Compound, Space group, Theory, Volume [Å³/atom], observed
Ge3 Pt5 Si2 Ti5, No. 160, SevenNet-0 (machine-learned potential), 17.6, -
As1 Ga1 In1 N1, No. 160, AM05, 19.3, -
Ba2CrO4, Pnma, PBE+U, 17.5, Ba2CrO4 (Pna21): volume = 16.76 Å³/atom (diffraction)
La2 Ni1 S6 Zn1, No. 148, DFT-PBE, 20.0, -